Relaxed structures from a DFT study of Si on Te's site in Bi2Te3 (R-3m)

They can include metastable forms and reference structures, such as a clean host or a free molecule. Learned potentials proposed many of the starting structures, and made any amorphous part.

A periodic cell (Bi20SiTe29, charge -2), relaxed in r2SCAN+rVV10:
50
Lattice="-10.9873 3.8061 0 -2.1975 6.3435 -10.4599 -2.1975 -8.8809 -10.4599" pbc="T T T"
Bi -13.33 0.063 -19.092
Bi -8.829 -0.051 -18.813
Te -11.064 -1.305 -17.156
Te -6.605 -1.342 -17.152
Te -13.242 2.472 -17.224
Te -8.819 2.487 -17.101
Te -8.828 -2.497 -14.255
Te -4.366 -2.491 -14.288
Te -10.976 1.304 -14.276
Te -6.55 1.341 -14.283
Te -13.174 -2.531 -14.185
Te -13.159 5.177 -14.231
Bi -6.619 -3.777 -12.58
Bi -4.355 0.042 -12.556
Bi -11.017 3.841 -12.562
Bi -13.202 0.011 -12.528
Bi -8.771 -0.013 -12.541
Bi -6.592 3.82 -12.507
Bi -11.119 -3.87 -12.331
Bi -13.142 7.854 -12.288
Te -8.763 -5.077 -10.475
Te -4.43 -5.041 -10.46
Te -10.989 -1.256 -10.458
Te -6.591 -1.261 -10.48
Te -2.198 -1.268 -10.464
Te -8.792 2.528 -10.453
Te -4.393 2.526 -10.472
Te -10.955 6.312 -10.472
Te -6.62 6.348 -10.455
Bi -2.244 -6.602 -8.664
Bi -4.268 5.139 -8.595
Bi -8.793 -2.554 -8.42
Bi -4.364 -2.577 -8.361
Bi -11.032 1.225 -8.367
Bi -6.612 1.277 -8.392
Bi -2.183 1.259 -8.399
Bi -8.765 5.047 -8.355
Te -2.223 -3.902 -6.694
Te -4.409 -0.033 -6.652
Te -6.554 3.766 -6.681
Te -2.208 3.803 -6.744
Te -8.832 -0.07 -6.644
Te -11.014 3.764 -6.642
Te -6.564 -1.219 -3.826
Te -8.775 2.614 -3.782
Te -4.319 2.574 -3.777
Te -2.144 -1.201 -3.713
Bi -6.555 1.319 -2.118
Bi -2.054 1.205 -1.844
Si -10.986 3.803 -0.01

A periodic cell (Bi20SiTe29), relaxed in r2SCAN+rVV10:
50
Lattice="-10.9873 3.8061 0 -2.1975 6.3435 -10.4599 -2.1975 -8.8809 -10.4599" pbc="T T T"
Bi -8.723 0.002 -18.939
Bi -13.163 -0.09 -18.77
Te -10.936 -1.284 -17.184
Te -13.292 2.478 -17.178
Te -6.644 -1.319 -17.083
Te -12.98 -2.385 -14.402
Te -4.393 -2.455 -14.286
Te -6.578 1.329 -14.263
Te -10.94 1.382 -14.287
Te -8.794 -2.468 -14.231
Te -13.187 5.217 -14.191
Bi -10.973 -3.736 -12.567
Bi -13.145 0.107 -12.576
Bi -11.013 3.914 -12.552
Bi -6.585 -3.753 -12.51
Bi -8.782 0.068 -12.482
Bi -4.357 0.07 -12.523
Bi -6.556 3.834 -12.547
Bi -13.289 7.913 -12.145
Te -8.811 -5.101 -10.484
Te -4.372 -5.011 -10.532
Te -11.046 -1.303 -10.476
Te -6.626 -1.273 -10.462
Te -13.17 2.55 -10.478
Te -8.745 2.564 -10.464
Te -5.987 6.361 -10.486
Te -4.44 2.491 -10.389
Te -10.967 6.348 -10.429
Si -3.146 6.331 -10.393
Bi -2.349 -6.627 -8.639
Bi -8.829 -2.59 -8.441
Bi -4.361 -2.575 -8.393
Bi -11.034 1.152 -8.402
Bi -2.182 1.204 -8.412
Bi -8.754 4.956 -8.389
Bi -6.648 1.199 -8.333
Bi -4.278 4.901 -8.154
Te -6.617 -3.863 -6.695
Te -2.221 -3.897 -6.714
Te -10.951 3.736 -6.702
Te -8.878 -0.132 -6.635
Te -4.386 -0.071 -6.628
Te -6.745 3.637 -6.531
Te -2.089 3.64 -6.508
Te -4.442 2.67 -3.895
Te -6.543 -1.213 -3.833
Te -2.09 -1.225 -3.81
Te -8.821 2.548 -3.711
Bi -2.02 1.422 -2.306
Bi -6.569 1.341 -2.126

A periodic cell (Bi20SiTe29, charge +2), relaxed in r2SCAN+rVV10:
50
Lattice="-10.9873 3.8061 0 -2.1975 6.3435 -10.4599 -2.1975 -8.8809 -10.4599" pbc="T T T"
Bi -8.692 0.062 -18.887
Bi -13.082 -0.04 -18.761
Te -10.929 -1.293 -17.171
Te -13.122 2.523 -17.044
Te -6.558 -1.02 -16.907
Te -13.033 -2.483 -14.283
Te -4.353 -2.471 -14.257
Te -10.93 1.322 -14.272
Te -6.613 1.314 -14.316
Te -13.148 5.143 -14.325
Te -8.729 -2.535 -14.186
Bi -6.65 3.837 -12.67
Bi -10.887 -3.778 -12.555
Bi -4.388 0.03 -12.609
Bi -10.981 3.866 -12.555
Bi -13.226 7.67 -12.618
Bi -13.121 0.025 -12.51
Bi -8.79 0.038 -12.504
Bi -6.503 -3.807 -12.406
Te -8.726 -5.117 -10.46
Te -4.294 -5.114 -10.467
Te -10.985 -1.286 -10.462
Te -6.553 -1.252 -10.479
Te -13.189 2.608 -10.504
Te -8.783 2.582 -10.522
Te -4.425 2.765 -10.458
Te -6.384 6.31 -10.496
Te -11.005 6.418 -10.508
Si -3.858 5.37 -10.304
Bi -4.391 -2.512 -8.478
Bi -10.96 1.28 -8.5
Bi -2.174 1.285 -8.456
Bi -8.797 5.026 -8.482
Bi -8.768 -2.556 -8.434
Bi -6.641 1.267 -8.382
Bi -2.117 -6.287 -8.268
Bi -4.306 5.101 -7.569
Te -6.58 -3.821 -6.696
Te -2.162 -3.803 -6.674
Te -8.829 -0.044 -6.72
Te -4.416 -0.011 -6.696
Te -11.008 3.789 -6.743
Te -6.914 3.62 -6.586
Te -1.917 3.661 -6.469
Te -2.197 -1.249 -3.976
Te -6.598 -1.185 -3.906
Te -8.765 2.579 -3.812
Te -4.306 2.641 -3.843
Bi -2.11 1.209 -2.219
Bi -6.559 1.315 -2.157

A periodic cell (Bi20SiTe29, charge +4), relaxed in r2SCAN+rVV10:
50
Lattice="-10.9873 3.8061 0 -2.1975 6.3435 -10.4599 -2.1975 -8.8809 -10.4599" pbc="T T T"
Bi -8.762 0.043 -18.878
Bi -13.122 0.034 -18.56
Te -6.616 -1.242 -17.055
Te -10.96 -1.253 -17.014
Te -13.165 2.615 -16.909
Te -13.182 5.096 -14.408
Te -13.141 -2.413 -14.309
Te -4.416 -2.519 -14.237
Te -6.614 1.313 -14.244
Te -10.951 1.354 -14.23
Te -8.726 -2.449 -14.142
Bi -10.907 -3.669 -12.587
Bi -4.424 -0.015 -12.57
Bi -6.615 3.892 -12.563
Bi -13.168 0.047 -12.495
Bi -11.011 3.816 -12.522
Bi -8.787 0.115 -12.421
Bi -6.559 -3.753 -12.342
Te -4.312 2.548 -10.493
Te -8.792 2.651 -10.456
Si -2.353 4.234 -10.469
Te -6.558 6.37 -10.47
Te -8.843 -5.054 -10.407
Te -4.34 -5.101 -10.426
Te -11.002 -1.272 -10.447
Te -6.579 -1.206 -10.425
Te -2.214 -1.231 -10.425
Te -11.189 6.509 -10.388
Bi -10.989 1.294 -8.457
Bi -8.793 -2.558 -8.358
Bi -4.431 -2.533 -8.406
Bi -2.143 -6.272 -8.256
Bi -6.656 1.233 -8.347
Bi -2.243 1.152 -8.277
Bi -8.786 5.121 -8.332
Bi -4.355 5.14 -8.234
Te -8.812 -0.012 -6.678
Te -6.61 3.838 -6.654
Te -6.6 -3.824 -6.639
Te -2.213 -3.814 -6.631
Te -4.494 -0.057 -6.602
Te -10.99 3.758 -6.622
Te -2.227 3.737 -6.531
Te -2.306 -1.099 -4.046
Te -8.547 2.717 -4.023
Te -6.609 -1.183 -3.766
Te -4.329 2.59 -3.699
Bi -10.944 1.468 -2.786
Bi -2.181 1.369 -2.095
Bi -6.558 1.322 -1.976

A periodic cell (Bi20SiTe29, charge -1, atomic moments summing to 0.5 μB), relaxed in r2SCAN+rVV10:
50
Lattice="-10.9873 3.8061 0 -2.1975 6.3435 -10.4599 -2.1975 -8.8809 -10.4599" pbc="T T T"
Bi -13.328 0.064 -19.073
Bi -8.837 -0.044 -18.82
Te -11.072 -1.298 -17.151
Te -13.234 2.476 -17.18
Te -6.626 -1.339 -17.128
Te -8.819 2.493 -17.119
Te -8.837 -2.504 -14.255
Te -4.369 -2.474 -14.278
Te -10.984 1.311 -14.275
Te -6.579 1.318 -14.277
Te -13.175 -2.53 -14.209
Te -13.159 5.187 -14.213
Bi -6.629 -3.778 -12.575
Bi -13.209 0.011 -12.522
Bi -8.803 -0.016 -12.543
Bi -4.386 0.049 -12.531
Bi -10.994 3.838 -12.536
Bi -6.588 3.823 -12.525
Bi -11.117 -3.879 -12.359
Bi -13.139 7.823 -12.369
Te -8.768 -5.071 -10.469
Te -4.423 -5.062 -10.461
Te -11.011 -1.271 -10.455
Te -6.595 -1.258 -10.471
Te -13.185 2.542 -10.469
Te -8.789 2.531 -10.452
Te -4.381 2.549 -10.472
Te -10.959 6.333 -10.472
Te -6.621 6.341 -10.464
Bi -4.278 5.153 -8.57
Bi -2.244 -6.505 -8.532
Bi -4.399 -2.56 -8.412
Bi -8.793 -2.545 -8.414
Bi -10.991 1.235 -8.418
Bi -6.582 1.296 -8.388
Bi -2.179 1.268 -8.411
Bi -8.76 5.059 -8.354
Te -2.226 -3.923 -6.73
Te -8.809 -0.044 -6.662
Te -4.398 -0.044 -6.66
Te -11.02 3.752 -6.655
Te -6.551 3.782 -6.667
Te -2.211 3.806 -6.726
Te -6.564 -1.218 -3.823
Te -2.15 -1.203 -3.755
Te -8.758 2.621 -3.807
Te -4.313 2.578 -3.786
Bi -6.549 1.319 -2.117
Bi -2.066 1.214 -1.869
Si -10.988 3.8 -0.012

A periodic cell (Bi20SiTe29, charge +1, atomic moments summing to 0.6 μB), relaxed in r2SCAN+rVV10:
50
Lattice="-10.9873 3.8061 0 -2.1975 6.3435 -10.4599 -2.1975 -8.8809 -10.4599" pbc="T T T"
Bi -8.693 0.056 -18.855
Bi -13.136 0.039 -18.817
Te -10.948 -1.277 -17.206
Te -13.118 2.53 -17.043
Te -6.57 -1.057 -16.87
Te -13.03 -2.499 -14.253
Te -4.339 -2.457 -14.251
Te -10.934 1.312 -14.275
Te -6.576 1.345 -14.325
Te -13.129 5.167 -14.333
Te -8.779 -2.555 -14.155
Bi -4.368 0.061 -12.614
Bi -6.646 3.828 -12.643
Bi -10.983 3.868 -12.568
Bi -13.195 7.739 -12.606
Bi -13.122 0.016 -12.502
Bi -8.784 -0.005 -12.524
Bi -11.002 -3.859 -12.413
Bi -6.521 -3.789 -12.43
Te -4.296 -5.103 -10.46
Te -10.977 -1.291 -10.461
Te -6.542 -1.25 -10.486
Te -13.183 2.614 -10.501
Te -8.781 2.581 -10.536
Te -4.415 2.768 -10.455
Te -6.403 6.314 -10.478
Te -11.011 6.423 -10.522
Te -8.712 -5.118 -10.449
Si -3.857 5.402 -10.288
Bi -4.36 -2.532 -8.47
Bi -10.971 1.274 -8.49
Bi -2.167 1.297 -8.457
Bi -8.8 5.059 -8.528
Bi -8.756 -2.553 -8.441
Bi -6.63 1.267 -8.411
Bi -2.131 -6.419 -8.336
Bi -4.332 5.08 -7.552
Te -10.999 3.796 -6.757
Te -6.572 -3.812 -6.683
Te -2.148 -3.847 -6.719
Te -8.817 -0.041 -6.729
Te -4.41 -0.001 -6.707
Te -6.938 3.626 -6.613
Te -1.906 3.685 -6.478
Te -2.183 -1.243 -3.977
Te -6.588 -1.183 -3.898
Te -8.748 2.585 -3.812
Te -4.303 2.635 -3.829
Bi -2.083 1.2 -2.204
Bi -6.558 1.316 -2.153

A periodic cell (Bi20SiTe29, charge +3, atomic moments summing to 0.5 μB), relaxed in r2SCAN+rVV10:
50
Lattice="-10.9873 3.8061 0 -2.1975 6.3435 -10.4599 -2.1975 -8.8809 -10.4599" pbc="T T T"
Bi -8.704 0.065 -18.876
Bi -13.087 -0.017 -18.75
Te -10.949 -1.28 -17.157
Te -13.125 2.535 -17.037
Te -6.57 -1.096 -16.908
Te -13.044 -2.464 -14.303
Te -4.349 -2.493 -14.267
Te -10.942 1.333 -14.267
Te -6.625 1.288 -14.338
Te -13.162 5.16 -14.313
Te -8.734 -2.527 -14.179
Bi -6.66 3.82 -12.701
Bi -10.876 -3.759 -12.557
Bi -4.401 0.004 -12.625
Bi -13.213 7.668 -12.647
Bi -13.122 0.029 -12.513
Bi -8.797 0.053 -12.503
Bi -10.985 3.862 -12.529
Bi -6.502 -3.79 -12.391
Te -4.306 -5.116 -10.466
Te -10.991 -1.293 -10.459
Te -6.56 -1.247 -10.473
Te -2.212 -1.199 -10.497
Te -8.784 2.582 -10.509
Te -4.441 2.681 -10.482
Te -6.402 6.279 -10.505
Te -10.997 6.412 -10.487
Te -8.734 -5.113 -10.448
Si -3.942 5.268 -10.358
Bi -4.396 -2.523 -8.468
Bi -10.967 1.28 -8.498
Bi -8.82 5.048 -8.488
Bi -8.77 -2.556 -8.432
Bi -6.636 1.238 -8.384
Bi -2.184 1.259 -8.445
Bi -2.112 -6.283 -8.277
Bi -4.332 5.075 -7.619
Te -6.587 -3.826 -6.687
Te -2.179 -3.813 -6.67
Te -8.838 -0.034 -6.71
Te -4.416 -0.027 -6.687
Te -11.009 3.781 -6.733
Te -6.846 3.658 -6.569
Te -1.985 3.668 -6.457
Te -2.196 -1.238 -3.975
Te -6.612 -1.197 -3.908
Te -8.742 2.582 -3.834
Te -4.313 2.623 -3.827
Bi -2.144 1.286 -2.255
Bi -6.585 1.285 -2.149

A periodic cell (Bi20SiTe29, charge -2), relaxed in r2SCAN+rVV10 with forces of up to 0.11 eV/Å left:
50
Lattice="-10.9873 3.8061 0 -2.1975 6.3435 -10.4599 -2.1975 -8.8809 -10.4599" pbc="T T T"
Bi -13.132 0.03 -18.876
Bi -8.743 -0.002 -18.861
Te -10.988 -1.308 -17.114
Te -6.586 -1.334 -17.072
Te -13.292 2.458 -17.03
Si -4.378 -2.502 -14.465
Te -13.16 -2.479 -14.293
Te -8.741 -2.453 -14.308
Te -10.996 1.348 -14.279
Te -6.602 1.292 -14.279
Te -13.187 5.09 -14.251
Te -8.75 5.122 -14.225
Bi -6.374 -3.643 -12.776
Bi -4.452 -0.278 -12.751
Bi -13.394 0.153 -12.759
Bi -10.942 -3.763 -12.515
Bi -8.831 0.018 -12.516
Bi -11.008 3.833 -12.505
Bi -6.57 3.793 -12.507
Bi -13.189 7.587 -12.49
Te -13.169 -5.074 -10.463
Te -8.749 -5.077 -10.468
Te -4.39 -5.074 -10.466
Te -11.03 -1.262 -10.454
Te -8.79 2.536 -10.455
Te -6.572 6.336 -10.455
Te -6.656 -1.298 -10.432
Te -2.21 -1.251 -10.448
Te -4.383 2.535 -10.41
Te -10.966 6.347 -10.446
Bi -2.228 -6.378 -8.387
Bi -8.891 -2.551 -8.445
Bi -4.434 -2.561 -8.423
Bi -11.03 1.237 -8.444
Bi -6.598 1.22 -8.421
Bi -2.199 1.265 -8.403
Bi -4.364 4.99 -8.41
Bi -8.772 5.058 -8.37
Te -2.24 -3.856 -6.664
Te -6.639 -3.841 -6.683
Te -8.827 -0.058 -6.684
Te -4.417 -0.059 -6.666
Te -11.002 3.74 -6.66
Te -6.602 3.747 -6.636
Te -2.175 3.787 -6.625
Te -4.324 2.594 -3.851
Te -2.159 -1.23 -3.78
Te -8.757 2.586 -3.772
Bi -2.172 1.315 -2.064
Bi -6.54 1.328 -2.036

A periodic cell (Bi20SiTe29), relaxed in r2SCAN+rVV10:
50
Lattice="-10.9873 3.8061 0 -2.1975 6.3435 -10.4599 -2.1975 -8.8809 -10.4599" pbc="T T T"
Bi -8.811 0.025 -18.908
Bi -13.143 0.121 -18.728
Te -10.969 -1.315 -17.108
Te -6.653 -1.209 -17.097
Te -13.148 2.627 -17.125
Te -4.397 -4.35 -16.413
Si -4.463 -2.736 -14.307
Te -13.15 -2.598 -14.327
Te -8.798 -2.514 -14.294
Te -10.999 1.308 -14.332
Te -6.611 1.318 -14.338
Te -13.152 5.123 -14.327
Bi -4.434 -0.093 -12.832
Bi -13.328 -0.022 -12.834
Bi -6.557 -3.829 -12.677
Bi -8.828 -0.005 -12.554
Bi -10.986 -3.817 -12.484
Bi -10.971 3.842 -12.54
Bi -6.566 3.804 -12.511
Bi -13.185 7.606 -12.501
Te -4.384 2.444 -10.565
Te -4.39 -5.072 -10.479
Te -10.983 -1.257 -10.454
Te -6.574 -1.244 -10.51
Te -13.177 2.47 -10.481
Te -8.79 2.537 -10.489
Te -11.002 6.289 -10.471
Te -8.861 -5.12 -10.389
Te -6.515 6.267 -10.412
Te -13.18 10.122 -10.44
Bi -2.22 1.007 -8.677
Bi -2.197 -6.316 -8.462
Bi -8.787 -2.458 -8.491
Bi -6.558 1.248 -8.472
Bi -4.464 -2.592 -8.426
Bi -10.951 1.21 -8.417
Bi -8.79 5.049 -8.399
Bi -4.335 5.151 -8.169
Te -2.224 -3.851 -6.687
Te -6.639 -3.846 -6.689
Te -8.758 -0.017 -6.669
Te -4.388 -0.05 -6.717
Te -11.045 3.747 -6.722
Te -6.607 3.758 -6.643
Te -6.551 -1.233 -3.825
Te -2.162 -1.236 -3.805
Te -4.39 2.49 -3.778
Te -8.751 2.562 -3.768
Bi -6.586 1.238 -2.038
Bi -2.18 1.235 -2.009

A periodic cell (Bi20SiTe29, charge -1, atomic moments summing to 0.6 μB), relaxed in r2SCAN+rVV10:
50
Lattice="-10.9873 3.8061 0 -2.1975 6.3435 -10.4599 -2.1975 -8.8809 -10.4599" pbc="T T T"
Bi -13.137 0.029 -18.865
Bi -8.76 0.018 -18.881
Te -10.981 -1.297 -17.119
Te -6.591 -1.326 -17.098
Te -13.243 2.484 -17.064
Te -13.15 -2.501 -14.298
Te -8.761 -2.473 -14.298
Si -4.364 -2.506 -14.307
Te -10.977 1.341 -14.289
Te -6.608 1.309 -14.288
Te -13.175 5.111 -14.263
Te -8.766 5.123 -14.234
Bi -4.448 -0.16 -12.753
Bi -13.328 0.091 -12.763
Bi -6.428 -3.69 -12.739
Bi -10.943 -3.78 -12.5
Bi -8.827 0.016 -12.508
Bi -11.006 3.835 -12.489
Bi -6.581 3.818 -12.5
Bi -13.193 7.614 -12.49
Te -13.169 -5.074 -10.466
Te -8.767 -5.082 -10.452
Te -4.379 -5.067 -10.461
Te -8.789 2.537 -10.459
Te -10.974 6.346 -10.454
Te -6.568 6.333 -10.459
Te -11.004 -1.263 -10.435
Te -6.63 -1.272 -10.437
Te -2.209 -1.241 -10.433
Te -4.381 2.512 -10.445
Bi -2.216 -6.368 -8.398
Bi -4.421 -2.55 -8.414
Bi -8.84 -2.52 -8.443
Bi -11.013 1.238 -8.429
Bi -6.584 1.239 -8.428
Bi -2.192 1.238 -8.423
Bi -4.366 5.022 -8.388
Bi -8.775 5.063 -8.385
Te -2.231 -3.85 -6.66
Te -6.615 -3.842 -6.671
Te -8.811 -0.04 -6.667
Te -4.409 -0.038 -6.656
Te -10.999 3.76 -6.657
Te -6.604 3.765 -6.645
Te -2.188 3.829 -6.606
Te -2.171 -1.223 -3.791
Te -8.764 2.585 -3.776
Te -4.349 2.589 -3.828
Bi -6.558 1.319 -2.024
Bi -2.177 1.306 -2.047

A periodic cell (Bi20SiTe29, charge +2), relaxed in r2SCAN+rVV10:
50
Lattice="-10.9873 3.8061 0 -2.1975 6.3435 -10.4599 -2.1975 -8.8809 -10.4599" pbc="T T T"
Bi -8.925 0.016 -18.978
Bi -13.109 0.061 -18.935
Te -11.002 -1.303 -17.131
Te -8.845 2.465 -17.086
Te -6.548 -1.355 -17.027
Te -13.356 2.442 -17.008
Si -4.541 -2.653 -15.616
Te -13.137 -2.499 -14.257
Te -8.758 -2.484 -14.305
Te -11.021 1.305 -14.22
Te -6.555 1.335 -14.237
Te -13.202 5.096 -14.209
Bi -6.404 -3.711 -12.786
Bi -10.951 -3.826 -12.59
Bi -8.768 0.029 -12.524
Bi -10.979 3.835 -12.502
Bi -6.633 3.86 -12.54
Bi -13.148 7.64 -12.52
Bi -13.123 -0.124 -12.418
Bi -4.451 0.169 -12.355
Te -11.068 -1.213 -10.551
Te -8.658 -5.019 -10.51
Te -4.408 2.485 -10.489
Te -13.174 10.136 -10.458
Te -4.417 -5.08 -10.438
Te -6.654 -1.286 -10.411
Te -2.198 -1.228 -10.368
Te -8.787 2.523 -10.446
Te -6.556 6.318 -10.414
Te -10.981 6.357 -10.421
Bi -2.185 1.095 -8.466
Bi -2.218 -6.336 -8.431
Bi -6.622 1.202 -8.384
Bi -10.974 1.252 -8.351
Bi -8.791 5.039 -8.384
Bi -4.411 5.116 -8.373
Bi -8.753 -2.577 -8.273
Bi -4.433 -2.573 -8.347
Te -6.591 3.753 -6.656
Te -2.231 -3.868 -6.636
Te -8.829 -0.07 -6.592
Te -4.413 -0.054 -6.633
Te -11.008 3.748 -6.633
Te -2.183 3.939 -6.506
Te -6.587 -1.209 -3.825
Te -2.168 -1.217 -3.797
Te -8.733 2.561 -3.816
Te -4.343 2.584 -3.821
Bi -6.573 1.29 -2.075
Bi -2.196 1.271 -2.041

A periodic cell (Bi20SiTe29, charge +1, atomic moments summing to 0.6 μB), relaxed in r2SCAN+rVV10 with forces of up to 0.17 eV/Å left:
50
Lattice="-10.9873 3.8061 0 -2.1975 6.3435 -10.4599 -2.1975 -8.8809 -10.4599" pbc="T T T"
Bi -8.756 0.04 -18.929
Bi -13.082 0.076 -18.837
Te -10.938 -1.301 -17.133
Te -13.179 2.529 -17.121
Te -8.826 2.475 -17.133
Te -6.531 -1.323 -16.98
Si -4.523 -2.995 -14.93
Te -13.136 -2.522 -14.314
Te -8.853 -2.476 -14.32
Te -10.952 1.346 -14.321
Te -6.586 1.315 -14.255
Te -13.166 5.133 -14.276
Bi -13.372 0.11 -13.035
Bi -6.516 -3.77 -12.943
Bi -10.979 -3.768 -12.457
Bi -8.812 0.022 -12.481
Bi -10.981 3.871 -12.496
Bi -6.618 3.858 -12.548
Bi -13.152 7.656 -12.541
Bi -4.421 0.19 -12.444
Te -4.403 2.451 -10.565
Te -4.368 -5.049 -10.467
Te -6.593 -1.278 -10.467
Te -8.8 2.526 -10.463
Te -8.755 -5.093 -10.433
Te -11.032 -1.226 -10.438
Te -2.185 -1.249 -10.365
Te -11.015 6.323 -10.442
Te -6.54 6.293 -10.423
Te -2.21 6.313 -10.448
Bi -2.176 1.026 -8.475
Bi -2.198 -6.321 -8.443
Bi -4.439 -2.606 -8.375
Bi -8.816 -2.493 -8.425
Bi -10.968 1.206 -8.376
Bi -6.608 1.174 -8.442
Bi -8.782 5.057 -8.376
Bi -4.377 5.146 -8.201
Te -6.615 3.731 -6.651
Te -2.231 -3.875 -6.635
Te -4.424 -0.076 -6.649
Te -8.799 -0.047 -6.62
Te -11.01 3.739 -6.641
Te -2.173 4.044 -6.325
Te -6.598 -1.216 -3.813
Te -2.173 -1.192 -3.796
Te -4.423 2.481 -3.817
Te -8.737 2.608 -3.746
Bi -6.6 1.272 -1.992
Bi -2.187 1.297 -1.986

A periodic cell (Bi20SiTe29, charge +4), relaxed in r2SCAN+rVV10 with forces of up to 0.12 eV/Å left:
50
Lattice="-10.9873 3.8061 0 -2.1975 6.3435 -10.4599 -2.1975 -8.8809 -10.4599" pbc="T T T"
Bi -8.891 -0.099 -18.894
Bi -13.329 -0.247 -18.838
Te -13.266 2.485 -17.329
Te -11.079 -1.35 -17.096
Te -6.689 -1.336 -17.107
Te -8.807 2.446 -17.105
Si -13.522 2.411 -14.703
Te -13.253 -2.474 -14.29
Te -11.092 1.35 -14.255
Te -13.117 4.99 -14.33
Te -8.795 5.055 -14.298
Te -8.821 -2.504 -14.229
Te -6.572 1.24 -14.213
Bi -11.083 -3.817 -12.644
Bi -6.599 3.809 -12.566
Bi -6.871 -3.984 -12.429
Bi -8.67 -0.065 -12.352
Bi -4.327 0.134 -12.415
Bi -10.881 3.805 -12.399
Bi -13.198 7.839 -12.402
Bi -13.109 -0.12 -12.334
Te -8.879 -5.101 -10.551
Te -4.38 2.452 -10.55
Te -4.472 -5.089 -10.453
Te -11.094 -1.303 -10.506
Te -6.588 -1.259 -10.46
Te -8.796 2.514 -10.452
Te -6.649 6.313 -10.476
Te -2.255 6.317 -10.506
Te -2.196 -1.285 -10.418
Te -11.011 6.322 -10.447
Bi -2.397 -6.261 -8.394
Bi -10.983 1.266 -8.391
Bi -8.821 5.031 -8.376
Bi -4.493 5.073 -8.354
Bi -4.359 -2.584 -8.338
Bi -8.619 -2.495 -8.334
Bi -2.223 1.171 -8.346
Bi -6.571 1.263 -8.328
Te -2.244 -3.866 -6.6
Te -4.437 -0.079 -6.611
Te -8.785 -0.043 -6.638
Te -11.033 3.727 -6.624
Te -2.33 3.747 -6.585
Te -6.657 3.768 -6.602
Te -8.823 2.544 -3.852
Te -2.188 -1.224 -3.808
Te -4.468 2.548 -3.833
Bi -6.655 1.202 -2.105
Bi -2.283 1.287 -2.084

A periodic cell (Bi20SiTe29, charge +3, atomic moments summing to 0.6 μB), relaxed in r2SCAN+rVV10 with forces of up to 0.12 eV/Å left:
50
Lattice="-10.9873 3.8061 0 -2.1975 6.3435 -10.4599 -2.1975 -8.8809 -10.4599" pbc="T T T"
Bi -13.277 -0.209 -18.893
Bi -8.889 -0.08 -18.872
Te -13.257 2.463 -17.33
Te -11.085 -1.357 -17.099
Te -6.673 -1.338 -17.117
Te -8.845 2.446 -17.106
Si -13.547 2.385 -14.677
Te -13.255 -2.47 -14.286
Te -13.131 4.983 -14.29
Te -8.8 5.062 -14.276
Te -8.806 -2.497 -14.244
Te -6.568 1.237 -14.204
Te -11.122 1.337 -14.245
Bi -11.058 -3.79 -12.624
Bi -6.755 -3.937 -12.493
Bi -6.604 3.809 -12.544
Bi -13.228 -0.069 -12.399
Bi -8.686 -0.072 -12.357
Bi -4.346 0.109 -12.391
Bi -10.895 3.811 -12.376
Bi -13.198 7.798 -12.427
Te -8.824 -5.058 -10.561
Te -11.11 -1.28 -10.497
Te -6.596 -1.274 -10.475
Te -4.395 2.46 -10.508
Te -11.015 6.305 -10.457
Te -6.648 6.311 -10.476
Te -2.239 6.297 -10.515
Te -4.486 -5.101 -10.447
Te -2.206 -1.287 -10.389
Te -8.798 2.499 -10.44
Bi -2.368 -6.29 -8.425
Bi -8.679 -2.483 -8.382
Bi -10.992 1.251 -8.385
Bi -8.816 5.025 -8.372
Bi -4.461 5.07 -8.37
Bi -4.372 -2.597 -8.317
Bi -2.222 1.189 -8.341
Bi -6.582 1.251 -8.319
Te -2.24 -3.892 -6.603
Te -8.801 -0.056 -6.627
Te -4.442 -0.087 -6.6
Te -11.033 3.732 -6.618
Te -6.645 3.763 -6.609
Te -2.297 3.781 -6.599
Te -2.195 -1.237 -3.808
Te -4.446 2.541 -3.84
Te -8.82 2.557 -3.84
Bi -6.636 1.233 -2.093
Bi -2.271 1.279 -2.084

A periodic cell (Bi20SiTe29, charge +4), relaxed in r2SCAN+rVV10:
50
Lattice="-10.9873 3.8061 0 -2.1975 6.3435 -10.4599 -2.1975 -8.8809 -10.4599" pbc="T T T"
Bi -13.287 -0.06 -18.933
Bi -8.847 -0.051 -18.88
Te -11.072 -1.312 -17.199
Te -6.595 -1.28 -17.169
Te -13.203 2.476 -17.194
Te -8.827 2.435 -17.037
Te -13.176 -2.54 -14.404
Te -8.825 -2.482 -14.389
Te -10.891 1.263 -14.29
Te -6.526 1.368 -14.325
Te -13.081 5.141 -14.335
Te -8.823 5.063 -14.299
Bi -6.883 -4.005 -12.707
Bi -11.028 -3.855 -12.651
Bi -12.928 -0.203 -12.588
Bi -8.687 0.013 -12.586
Bi -4.309 0.376 -12.554
Bi -13.129 7.703 -12.591
Bi -10.973 3.781 -12.541
Bi -6.619 3.871 -12.543
Si -4.447 -2.559 -11.586
Te -8.802 -5.051 -10.628
Te -10.965 -1.268 -10.583
Te -4.42 -4.98 -10.477
Te -8.758 2.487 -10.484
Te -4.367 2.56 -10.548
Te -11.017 6.324 -10.526
Te -6.602 6.384 -10.529
Te -6.449 -1.269 -10.424
Te -2.3 -1.311 -10.419
Bi -8.814 5.062 -8.49
Bi -2.139 -6.304 -8.428
Bi -10.953 1.237 -8.407
Bi -6.558 1.318 -8.351
Bi -4.425 5.162 -8.435
Bi -8.705 -2.61 -8.308
Bi -2.228 1.277 -8.332
Bi -4.333 -2.535 -8.064
Te -8.776 -0.041 -6.674
Te -10.996 3.767 -6.706
Te -6.63 3.831 -6.693
Te -2.111 -3.884 -6.557
Te -2.251 3.857 -6.648
Te -4.41 0.014 -6.511
Te -4.448 2.504 -3.971
Te -2.184 -1.22 -3.867
Te -8.768 2.566 -3.926
Bi -2.23 1.253 -2.185
Bi -6.666 1.216 -2.126
Te -0.037 0.044 -0.104
